Q: What does LDA give for the (001) surface plane of tetragonal CrNi4 [I4/m] (6.9-Å-thick slab)?
A: The DOS within ~0.2 eV of E_F is 1.749 states/eV per atom, the spin polarization near the Fermi level is 8.50 % and the largest single-site spin moment (m_max) is 2.850 μ_B.

Q: What does r²SCAN+D3(BJ) give for rhombohedral ZrTe2 [R-3m]?
A: The unit-cell edge length a is 3.984 angstrom, the cell parameter along the c axis is 20.91 angstrom, the density is 6.003 g/cc, the mean NN distance is 2.903 angstrom and the average interlayer distance d is 6.971 angstrom.
As measured, ZrTe2 (P-3m1) has a density of 6.38 g/cm³.

Q: What does optB88-vdW give for a neutral Mg-on-Ca antisite (next to 3 Ag, 6 Ca and 5 Mg) in Ca3Mg2Ag [C2/m] (36-atom cell)?
A: The DOS within ~0.4 eV of E_F is 0.718 states/eV per atom.

Task: estimate the r²SCAN+rVV10 result for an iron atom occupying a platinum lattice site (Fe_Pt) in tetragonal PtAu2 [I4/mmm] (1 in every 9 substituted) (remark: doubtful).
Answer: DOS within ~0.4 eV of E_F 0.454 states/eV per atom and cell spin magnetic moment 3.816 μ_B

Q: What does r²SCAN+SOC give for a neutral zinc vacancy defect (Vac_Zn) in orthorhombic Hg3ZnS2Se2 [Cmm2] (pure-element reservoirs, 32-atom supercell) (remark: doubtful: it includes the strain energy of another functional's geometry)?
A: The E_form is 3.4 eV.

Task: estimate the r²SCAN+SOC result for an arsenic atom occupying a tellurium lattice site (As_Te) (next to 1 Sn, 1 Ti and 1 Zr) in monoclinic Zr2TiSnTe8 [P2/m] (1 in every 16 substituted) (remark: doubtful: it includes the strain energy of another functional's geometry).
Answer: substitution energy E_sub 1.0 eV

Task: estimate the GGA-PBEsol result for the (110) surface plane of monoclinic Ti4Mo3 [C2/m] (8.0-Å-thick slab).
Answer: specific surface energy 2.4 J/m²

Task: estimate the GGA-PBEsol result for CsCu4Se3 [P4/mmm].
Answer: unit-cell edge length a 3.992 angstrom and cell parameter along the c axis 10.12 angstrom
Experiment gives it a = 4.09, c = 10.07 Å.

Task: estimate the HSE result for monoclinic La2Cs2SeSTe2 [Pm].
Answer: calculated band gap 2.3 eV

Task: estimate the r²SCAN result for orthorhombic NbVO5 [Pmn2_1].
Answer: calculated largest E_g near the Fermi energy 2.122 eV and calculated electronic gap between occupied and empty levels 2.122 eV

Q: What does HSE give for a neutral antimony vacancy defect (Vac_Sb) in orthorhombic Mg2Pt5Sb [Pbam] (pure-element reservoirs, 32-atom supercell) (remark: doubtful: it includes the strain energy of another functional's geometry)?
A: The E_form is 2.1 eV.

Q: What does GGA-PBEsol give for an antimony atom occupying an arsenic lattice site (Sb_As) (next to 2 Si) in monoclinic Ba3Si2As4 [C2/c] (1 in every 16 substituted)?
A: The substitution energy E_sub is 0.6 eV.

Q: What does r²SCAN give for the (110) surface plane of orthorhombic BaGa2Al4 [Cmmm] (8.6-Å-thick slab) (remark: doubtful)?
A: The DOS within ~0.2 eV of E_F is 0.344 states/eV per atom.

Task: estimate the r²SCAN+D4 result for the (100) surface plane of tetragonal LaAg2Al2 [I4/mmm] (9.0-Å-thick slab).
Answer: specific surface energy 1.3 J/m²

Task: estimate the r²SCAN result for Zr4Rh4Sb3As [P-43m].
Answer: mean atomic volume 20 Å³ per atom

Q: What does mBEEF give for rhombohedral TiCo2Al2 [R3m] (remark: doubtful: it includes the strain energy of another functional's geometry)?
A: The E_f is -0.2 eV atom⁻¹.

Task: estimate the HSE result for orthorhombic TaNb2Mo5 [Fmmm].
Answer: calculated band gap 0.0 eV

Q: What does HSE give for the neutral hafnium self-interstitial (Hf_i) in orthorhombic MgHfNi2Bi2 [Fdd2] (24-atom host supercell) (remark: doubtful: the moment doesn't fit the electron count, so bands are partly filled on this k-mesh)?
A: The calculated electronic gap between occupied and empty levels is 0.000 eV, the cell spin magnetic moment is 1.25 μ_B and the largest single-site spin moment (m_max) is 0.492 μ_B.

Task: estimate the vdW-DF-cx result for a gold atom occupying a tungsten lattice site (Au_W) in alpha-WC (1 in every 18 substituted).
Answer: DOS within ~0.4 eV of E_F 0.224 states/eV per atom

Q: What does HSE12s give for the (100) surface of Y2Rh2Zn [C2/c] (4.8 Å film) (remark: doubtful: it includes the strain energy of another functional's geometry)?
A: The specific surface energy is 1.2 J/m².

Q: What does GGA-PBEsol give for neutral interstitial copper (Cu_i) in monoclinic Lu2GeSiO7 [Cm] (33-atom host supercell)?
A: The cell spin magnetic moment is 1 μ_B and the largest single-site spin moment (m_max) is 0.129 μ_B.

Q: What does r²SCAN-L give for Ca2LaIr [Pnma]?
A: The DOS within ~0.4 eV of E_F is 0.822 states/eV per atom.

Q: What does HSE give for a germanium atom occupying a phosphorus lattice site (Ge_P) (site 5 of 5) in monoclinic Ba2P7Br [P2_1/m] (1 in every 28 substituted)?
A: The calculated largest E_g near the Fermi energy is 0.738 eV, the calculated electronic gap between occupied and empty levels is 0.738 eV, the cell spin magnetic moment is 1 μ_B and the largest single-site spin moment (m_max) is 0.230 μ_B.

Task: estimate the r²SCAN result for Ti4Si5Ge3 [Cm].
Answer: mean separation ⟨d⟩ between silicon and its 8 closest neighbors 2.628 angstrom and mean separation ⟨d⟩ between germanium and its 8 closest neighbors 2.637 angstrom

Task: estimate the GGA-PBEsol result for the (100) surface plane of tetragonal Ta3Si [I-4] (10.2-Å-thick slab).
Answer: specific surface energy 3.0 J/m²

Q: What does GGA-PBEsol give for triclinic RbNbI4Cl2 [P-1]?
A: The E_f is -1.1 eV atom⁻¹.

Task: estimate the HSE result for tetragonal MgBePo2 [P-4m2].
Answer: Voigt–Reuss–Hill shear modulus 18.38 GPa, VRH Young's modulus 47.88 GPa, polycrystalline Poisson's ratio ν (Hill average) 0.302, speed of sound (longitudinal, polycrystalline) 3.251 km/s, polycrystalline transverse sound velocity 1.730 km/s and θ_D^el 184.2 K

Q: What does LDA give for a neutral palladium vacancy defect (Vac_Pd) in orthorhombic Ca2PtPdSn4 [Amm2] (32-atom host supercell)?
A: The DOS within ~0.4 eV of E_F is 0.381 states/eV per atom.

Task: estimate the HSE result for rhombohedral Sc4Tl3InSe8 [R-3m].
Answer: calculated band gap 0.9 eV

Q: What does GGA-PBEsol give for tetragonal Y5CuIn4 [P4/mmm]?
A: The min. optical phonon freq. at Γ (imag. as negative) is 42.58 cm⁻¹.

Q: What does LDA give for trigonal LaH2I [P-3m1]?
A: The hole conductivity effective mass (directional harmonic mean) is 0.977 m0.

Task: estimate the PBEsol+D3(BJ) result for the (10-10) surface of KN3 [R-3m] (10.7 Å film) (remark: doubtful: it includes the strain energy of another functional's geometry).
Answer: specific surface energy 0.4 J/m²